HSE06@PBE predicts that the (110) surface of zinc-blende ZnSe (space group F-43m) (6.0 Å film) has a computed direct gap E_g,dir of 2.921 eV. In experiments on bulk ZnSe (F-43m), the band gap is 2.7 eV (bulk). r2SCAN gives Cs2O(11-20) surface (space group R-3m) (6.4 Å thick layer) a computed direct gap E_g,dir of 0.902 eV. In experiments on bulk Cs2O (R-3m), the smallest direct gap is 2.2 eV (powder, 4.2 K, optical absorption).